Q: What does r2SCAN+D3(BJ) give for alpha-oxygen (C2/m, no. 12) (+1% uniaxial strain along [010]) (remark: doubtful: a reported test of magnetic order or of stability may not show what is said of it)?
A: The net magnetic moment μ is 1.00 μB/atom.

Task: estimate the DFT (LDA) result for C1 Fe1 Y2 (Immm, no. 71) (+1% biaxial strain in the (001) plane).
Answer: net magnetic moment μ 0.15 μB/atom

Q: What does LAK give for Ca2 O6 Rh1 Zn1 (C2/m, no. 12) (at 10 GPa)?
A: The net magnetic moment μ is 0.30 μB/atom.

Task: estimate the DFT (LDA) result for Ag2 Co1 Cu1 (P4/mmm, no. 123).
Answer: net magnetic moment μ 0.43 μB/atom

Task: estimate the DFT (LDA) result for L10 NiFe (P4/mmm, no. 123).
Answer: net magnetic moment μ 1.56 μB/atom
Experimentally, Fe0.5Ni0.5 (alloy, Fm-3m) has a saturation moment per atom of 1.65 μB (magnetisation).

Task: estimate the OFR2 result for MnFe4PdNi2 (Pmmm).
Answer: net magnetic moment μ 2.00 μB/atom

Q: What does DFT (PBEsol) give for Al2 Mn3 Pd1 Zr2 (P3m1, no. 156) (+0.8% biaxial strain in the (10-10) plane)?
A: The net magnetic moment μ is 0.95 μB/atom.

Q: What does sX-LDA give for Pt1 S6 V1 Zr1 (P3m1, no. 156)?
A: The net magnetic moment μ is 0.11 μB/atom.

Q: What does DFT (PBEsol) give for MnFeZrGe2 (I-4m2) (at 1.5 GPa)?
A: The net magnetic moment μ is 0.72 μB/atom.

Q: What does DFT (PBEsol) give for iron tungstate (FeWO4) (P-1, no. 2) (on the lattice of CuWO4)?
A: The net magnetic moment μ is 0.67 μB/atom.

Task: estimate the DFT (LDA) result for Fe2 V1 (I4/mmm, no. 139).
Answer: net magnetic moment μ 0.99 μB/atom

Q: What does vdW-DF-C09 give for Fe3 Ni1 Pd2 (C2/m, no. 12) (at 9 GPa)?
A: The net magnetic moment μ is 1.58 μB/atom.

Q: What does WC give for Fe2 Ge1 Ni9 (P4/mmm, no. 123)?
A: The net magnetic moment μ is 0.85 μB/atom.

Task: estimate the DFT (PBEsol) result for Co2 Ti1 Zr1 (Fm-3m, no. 225).
Answer: net magnetic moment μ 0.25 μB/atom

Task: estimate the DFT (PBEsol) result for Cd2 Co3 (P4/mmm, no. 123).
Answer: net magnetic moment μ 0.79 μB/atom

Q: What does DFT (r2SCAN) give for PuIn2 (Cmmm) (remark: not the ground state; doubtful: it relaxed to a cell whose proportions differ from the given one's by over 8%)?
A: The net magnetic moment μ is 0.00 μB/atom.

Q: What does DFT (r2SCAN) give for YCr4C4 (I4/m) (remark: doubtful)?
A: The net magnetic moment μ is 0.42 μB/atom.

Task: estimate the hybrid DFT (HSE06) result for Ag1 Co9 Cu2 (P-1, no. 2) (-0.5% biaxial strain in the (001) plane).
Answer: net magnetic moment μ 1.50 μB/atom

Task: estimate the DFT (PBEsol) result for MnCo2Al4 (R-3m).
Answer: net magnetic moment μ 0.44 μB/atom

Task: estimate the DFT (PBEsol) result for Fe6 Pd1 Pt1 (C2/m, no. 12) (C2/m order).
Answer: net magnetic moment μ 2.06 μB/atom

Q: What does GAM give for Fe1 Ni3 (Pmmn, no. 59) (-3% biaxial strain in the (001) plane)?
A: The net magnetic moment μ is 1.18 μB/atom.
Measurements on unstrained Fe1 Ni3 (Pm-3m) find a saturation moment per atom of 1.183 μB (magnetic induction).

Task: estimate the DFT (r2SCAN) result for Cu1 Ir3 Mn4 Rh4 Si4 (P-43m, no. 215).
Answer: net magnetic moment μ 1.18 μB/atom

Task: estimate the MGGAC result for Co7 Cu1 Nb1 Ta3 (P3m1, no. 156).
Answer: net magnetic moment μ 0.83 μB/atom

Task: estimate the DFT (r2SCAN) result for Ga1 Mg1 Ni1 O4 (Imma, no. 74).
Answer: net magnetic moment μ 0.14 μB/atom